crystal; symmetry; case; functional; remark; work function [eV]; measured
In4AuCo; R-3m, #166; (11-20) slab, 6.8 Å thin film; DFT-r2SCAN; -; 4.3; -
SnGeBi4Se8; -; sheet; DFT (LDA); doubtful; 5.6; -
ZnMn; Pm-3m, #221; (110) slab, 8.3 Å thin film; DFT-PBEsol; -; 4.7; -
Mg2ZnO3; P21/m; (100) surface, 15.3 Å film; DFT-r2SCAN; -; 5.2; -
MoWO5; Amm2, #38; (010) slab, 5.6 Å thin film; vdW-DF2; -; 3.8; -
LiAg; I41/amd; (001) surface, 4.5 Å film; DFT-PBE; -; 3.3; -
CoFeB; Fmmm, #69; (110) slab, 3.6 Å thin film; DFT-PBE; -; 4.3; -
niobium(III) nitride; -; (11-20) thin film, ~9 Å thick; DFT-PBE; -; 4.1; -
BaSrRh4Ge4; C2/m; (010) surface, 8.4 Å film; DFT-r2SCAN; -; 3.9; -
SnNbS4; P2/m, #10; 2D form, 2-layer; rev-vdW-DF2; -; 6.1; -
CoPtO2 delafossite; -; (11-20) slab, 5.6 Å thin film; DFT-PBEsol; -; 4.9; -
ordered Hf0.5Ti0.5GeSi; C2, #5; (100) slab, 8.8 Å thin film; DFT-PBE; -; 4.1; -
PbBi; Fm-3m; (001) surface, 9.6 Å film; RPBE; -; 3.9; -
C14 Laves phase Li2Ca; -; (10-10) slab, 5.3 Å thin film; vdW-DF-cx; -; 1.9; -
SnZrTe10; -; 2D form; DFT-HSE06; doubtful: this k-mesh is coarse for a metal; 5.3; -
Fe; Fm-3m; (001) surface, 10.2 Å film; DFT-PBEsol; -; 4.9; Fe (Im-3m): work function = 4.67 eV ((001) face)
TiAl2; Fm-3m, #225; (111) slab, 14.2 Å thin film; DFT-PBE; doubtful: the cells may differ in a second way, such as a distortion that only some of them made, so their differences needn't come from the stated change; 3.3; -
As2Se3; -; Sb substituting for Se (site 3 of 3) in a sheet, 1 in 18; vdW-DF2; doubtful; 5.1; -
tetragonal rutile vanadium(IV) oxide; -; (100) slab, 11.5 Å thin film; DFT-PBE; -; 5.8; VO2 (P21/c): work function = 4.81 eV
anduoite (ruthenium diarsenide); -; (010) slab, 6.2 Å thin film; DFT-PBE; doubtful: the k-mesh, or the interpolation on it, may be too coarse; 4.9; -
ordered Ga0.5Al0.5; Aem2, #39; (100) slab, 4.6 Å thin film; DFT-PBE; -; 4.4; -
zinc thioindate; -; neutral Zn vacancy in a sheet, 28-atom supercell; DFT (LDA); doubtful; 7.1; -
Cu3Ba2LuO6; P4/mmm, #123; (101) slab, 10.9 Å thin film; r²SCAN+D4; doubtful; 3.4; -
BiSb3Te6; -; I-for-Te substitution (site 2 of 6) in a sheet, 1/12 substitution; DFT-PBE; doubtful; 4.3; -